First-principles data

Calculations on rhombohedral Lu1 O3 Y1 [R3c] with MS-PBEl (remark: doubtful: it includes the strain energy of another functional's geometry) yield a formation energy per atom of -3.51 eV/atom.
With vdW-DF2, we obtain for Li<sub>i</sub><sup>0</sup> in trigonal Ag3 Rb1 Te2 [P-3m1] (36-atom host supercell) a calculated largest spacing between adjacent energy levels near the Fermi level of 1.627 eV and a calculated energy of the lowest unoccupied state relative to the highest occupied state of 0.000 eV.
With DFT (r2SCAN), we obtain for Ta<sub>W</sub> (next to 9 Al and 3 Cu) in trigonal Ag1 Al8 Cu1 W2 [P312] (1 of 6 replaced) a ΔE<sub>sub</sub> of -0.25 eV.
With hybrid DFT (HSE06), we obtain for monoclinic C4 Ta1 W2 Zr1 (0 1 0) [P2<sub>1</sub>/m] (4.7 Å thick) a density of states within about 0.2 eV of the Fermi energy of 0.300 states/eV per atom.
Calculations on monoclinic Br4 Mo1 [C2/m] with r2SCAN+rVV10 yield a cell volume per atom of 27.2 Å³/atom.
With DFT (r2SCAN), we obtain for cubic Al2 B1 Ir6 (1 1 1) [Fm-3m] (4.5 Å thick) a work function Φ of 5.46 eV.
Calculations on V<sub>Pd</sub><sup>0</sup> (site 3 of 5) in tetragonal Au1 Pd14 Sc1 [P4/mmm] (32-atom supercell, referenced to the pure elements) with AM05 (remark: doubtful: it includes the strain energy of another functional's geometry) yield an energy of formation of 1.93 eV.
Calculations on Sn<sub>Ga</sub> in tetragonal Br4 Cu1 Ga1 [I-4] (12.5% Sn substitution) with r2SCANh yield a calculated largest spacing between adjacent energy levels near the Fermi level of 1.597 eV, a calculated energy of the lowest unoccupied state relative to the highest occupied state of 0.930 eV, a net spin magnetisation per cell of 1 Bohr magnetons and a maximum spin magnetic moment on a single atom of 0.188 Bohr magnetons.
Calculations on monoclinic Au2 Pd2 W1 [Cm] with DFT (r2SCAN) yield a density of states within about 0.4 eV of the Fermi energy of 0.562 states/eV per atom and a ΔE<sub>mix</sub> vs. I4/m WPd<sub>4</sub> and I4/m WAu<sub>4</sub> of -106.5 meV/atom.
With DFT (LDA), we obtain for the (10-10) surface of Co3AuSn2 [P-3m1] (3.7 Å film) (remark: doubtful) a density of states within about 0.2 eV of the Fermi energy of 1.797 states/eV per atom.
With HSEsol, we obtain for tetragonal Ga3 Rh1 Sc4 (1 1 0) [P4/mmm] (7.0 Å thick) a work function Φ of 4.02 eV.
Calculations on orthorhombic Ag6 Cu1 Pt7 [Amm2] with DFT (r2SCAN) yield a density ρ of 15.58 g/cc, a mean NN distance of 2.755 Å, a lattice parameter a of 3.965 Å, a unit cell dimension b of 3.944 Å, a unit-cell parameter c of 28.30 Å and an average nearest-neighbor distance around Cu (CN = 8) of 2.710 Å.
Calculations on PdNiCu [I4mm] with hybrid DFT (HSE06) yield a calculated energy gap of 0.00 eV.
With DFT-PBEsol, we obtain for tetragonal Au1 Cu1 Si2 Y1 [I-4m2] a B<sub>0</sub> of 131 GPa.
Calculations on v<sub>O</sub><sup>0</sup> (site 1 of 6) in triclinic Mg1 O6 Sc2 V1 [P1] (30-atom host supercell) with optPBE-vdW yield a calculated energy of the lowest unoccupied state relative to the highest occupied state of 0.059 eV.
With DFT (r2SCAN), we obtain for rhombohedral Cr2 Hf1 Mn6 Zr3 [R3m] (remark: doubtful) a magnetic moment of 0.53 μ_B/atom.
Calculations on orthorhombic Ag2 O4 Se1 [Fddd] with hybrid DFT (HSE06) yield a lattice parameter a of 6.059 Å, a unit cell dimension b of 11.08 Å, a unit-cell parameter c of 12.79 Å, a density ρ of 5.547 g/cc, a mean NN distance of 1.850 Å and a smallest interatomic separation of 1.645 Å. Experiment gives it a = 6.053, b = 10.39, c = 13 Å (diffraction, on the paper's own axes).
With rVV10, we obtain for LaBrI2 [Cmcm] a hole eff. mass (directional harmonic avg.) of 0.680 m_0, a polycrystalline shear modulus in the Voigt-Reuss-Hill approximation of 9.94 GPa, a Young's modulus E in the Hill approximation of 25.95 GPa and a polycrystalline Poisson's ratio ν (Hill average) of 0.305.
Calculations on orthorhombic Ca1 Rh1 Zn1 (0 1 0) [Pnma] (6.6 Å thick) with DFT (r2SCAN) yield a surface formation energy of 1.09 J/m².
Calculations on trigonal Ag1 Al1 Se2 (11-20) [P3m1] (3.7 Å thick) with SevenNet-0 (machine-learned potential) yield a surface formation energy of -0.06 J/m².
With DD-RSH-CAM, we obtain for a substitutional vanadium impurity at the Cd site in tetragonal As2 Cd1 [I4<sub>1</sub>22] (1 of 16 replaced) (remark: doubtful) a calculated largest spacing between adjacent energy levels near the Fermi level of 0.835 eV. In experiments on undoped As2 Cd1 (I4122), the band gap is 1.0 eV (298 K).
With HSE06+D3, we obtain for a sheet of GaBNP [C2/m] (3 layers) (remark: doubtful: the k-points may have missed a band edge, or a crossing of bands) an ionization potential (IP) of 5.90 eV.
With HISS, we obtain for hexagonal Ag1 Al1 Sc1 [P-62c] a cell volume per atom of 18.7 Å³/atom.
Calculations on a sheet of PtTa2Se6 with r2SCAN+SOC yield a density of states within about 0.4 eV of the Fermi energy of 0.162 states/eV per atom.
Calculations on tetragonal Hf2 N5 Nb1 Zr2 (1 1 0) [I4mm] (4.5 Å thick) with DFT (r2SCAN) yield a work function Φ of 2.86 eV.
Calculations on monoclinic Al2 Pd8 Sb1 [C2/m] with DFT (r2SCAN) yield a cell volume per atom of 15.3 Å³/atom.
With hybrid DFT (HSE06), we obtain for a neutral Rh-on-S antisite in PdRh2S4 [I41/amd] (28-atom cell, from the pure elements) (remark: doubtful: it includes the strain energy of another functional's geometry) an energy of formation of 3.16 eV.
Calculations on Ir<sub>Co</sub> in tetragonal Al5 Co1 Ta1 [P4/mmm] (1 of 4 replaced) with vdW-DF-cx (remark: doubtful: it includes the strain energy of another functional's geometry) yield a ΔE<sub>sub</sub> of -0.61 eV.
With DFT-PBEsol, we obtain for rhombohedral Al1 Ca1 Ga1 Ir1 [R3m] a Debye temperature from elastic wave velocities of 291.4 K.
With rVV10, we obtain for an ultrathin sheet of tetragonal Bi2 Br1 I1 O2 [P4mm] (2L) (remark: doubtful) a conduction band minimum below the vacuum level of 5.33 eV.
With DFT (r2SCAN), we obtain for the (101) surface of Rh5Zn [P4/mmm] (10.5 Å film) a surface formation energy of 2.32 J/m².
Calculations on V<sub>Sb</sub><sup>0</sup> (site 1 of 4) in orthorhombic Al5 In2 Sb7 [Imm2] (28-atom supercell, referenced to the pure elements) with hybrid DFT (HSE06) (remark: doubtful: it includes the strain energy of another functional's geometry) yield an energy of formation of 3.08 eV.